DFT results

Al3GaZn2 in #164
functional: r2SCAN
cell volume per atom: 15.7 Å³/atom

orthorhombic NiYO3
functional: r2SCAN
cell volume per atom: 10.5 Å³/atom

TaSi2N4 in #160
functional: r2SCAN
cell volume per atom: 11.0 Å³/atom

RuP4 in C2/c
functional: r2SCAN
cell volume per atom: 15.6 Å³/atom
lab value: RuP4 (P-1): volume 15.44 Å³/atom (diffraction)